How well do first-principles methods describe Cu2As2O7 (C2/c)?

### Néel temperature
| source | value | notes |
|---|---|---|
| lab | 10 K | roughly, from the magnetic susceptibility, on a single crystal |
| r2SCAN | 60 K | calculated |

### Volume
| source | value | notes |
|---|---|---|
| lab | 12.40 Å³/atom | 293 K, diffraction |
| r2SCAN | 12.58 Å³/atom | calculated |
| r²SCAN+U | 12.53 Å³/atom | calculated |